Q: What does HSE06 give for cubic CsRbV2P4 (F-43m)?
A: The energy of formation is -0.35 eV/atom.

Q: What does r2SCAN+SOC give for orthorhombic K2AgSb (Cmcm) (-1.5% [100] uniaxial strain)?
A: The energy relative to the unstrained cell is 0.935 meV/atom and the uniaxial stress, positive in tension is -0.590 GPa.

Q: What does PBEsol give for orthorhombic Zr6Cr3NiIr2 (Cmmm)?
A: The longitudinal speed of sound in a polycrystal is 5.102 km/s, the transverse speed of sound in a polycrystal is 2.555 km/s and the elastic Debye temperature is 334.4 K.

Q: What does PBEsol give for orthorhombic Ga3AlP2As2 (Pmm2) (at p = 1.5 GPa)?
A: The volume is 21.0 Å³/atom.

Task: estimate the MACE-MPA-0 (machine-learned potential) result for AgCuGa4 (P4/mmm).
Answer: shear modulus (Hill average) 15.63 GPa, Young's modulus (Hill average) 43.21 GPa, elastic constant C11 84.27 GPa, elastic constant C12 42.44 GPa, elastic constant C13 54.84 GPa and elastic constant C33 78.22 GPa

Task: estimate the PBEsol result for orthorhombic BaYAgS2Te (Cmcm) (remark: doubtful).
Answer: hole mass (harmonic mean over directions) 0.411 m_e

Q: What does r2SCAN+D3(BJ)-ATM give for rhombohedral Cs4BeSb2 (R-3m)?
A: The volume is 49.8 Å³/atom.

In the lab, unstrained BaTiO3 (P4mm) shows a band gap of 3.2 eV.
Task: estimate the HSE06 result for rhombohedral BTO (R3m) (+0.75% [11-20] uniaxial strain).
Answer: computed band gap 3.84 eV

Q: What does r2SCAN give for La6As3P (Cm) (+1.5% uniaxial strain along [100]) (remark: without LO-TO splitting)?
A: The top optical phonon is 246 cm-1.

Q: What does PBEsol give for tetragonal CaPb2SnTe4 (P4/mmm) (constrained to the SrPb2SnTe4 lattice) (remark: without LO-TO splitting)?
A: The top optical phonon is 139 cm-1.

Task: estimate the r2SCAN result for orthorhombic Rb2CuAuC4 (Pmmm).
Answer: volume 25.8 Å³/atom

Task: estimate the LDA result for orthorhombic CsRb3TeSe (I212121).
Answer: computed band gap 1.70 eV

Q: What does r2SCAN give for orthorhombic Ga2Al2As3Sb (Amm2)?
A: The hole mass (harmonic mean over directions) is 0.173 m_e.

Task: estimate the PET-OMAD-S (machine-learned potential) result for tetragonal SrCa2AuN (P4/mmm).
Answer: lowest optical phonon at the zone centre (negative if imaginary) 31.27 cm⁻¹

Task: estimate the r2SCAN result for GaAl2N3 (I-4m2) (+1.6% uniaxial strain along [100]) (remark: without LO-TO splitting).
Answer: top optical phonon 777 cm-1

Task: estimate the r2SCAN result for cubic Al3BN4 (P-43m) (at p = 1.5 GPa).
Answer: lowest optical phonon at the zone centre (negative if imaginary) 350.4 cm⁻¹, mean electronic relative permittivity 4.480, long-wavelength refractive index (mean over directions) 2.117 and birefringence (extraordinary less ordinary index) 0.000